Calculated properties

optB88-vdW run on WSeTe in P63mc, -0.75% biaxial strain in the (0001) plane finished: V/N = 23.3 Å³ per atom
SevenNet-0+D3(BJ) (machine-learned potential) run on TiSi₃O₈ in P-4m2, under 6 GPa pressure finished: V/N = 18.1 Å³ per atom
PBE+D3(BJ) run on wurtzite magnesium oxide finished: V/N = 11.9 Å³ per atom [experimental value: MgO (Fm-3m): volume = 9.34 Å³/atom (296 K, diffraction)]
PET-OMAD-S (machine-learned potential) run on ZnMgSi₂O₆ in Cm, (100) in-plane biaxial strain of +0.5% finished: V/N = 10.2 Å³ per atom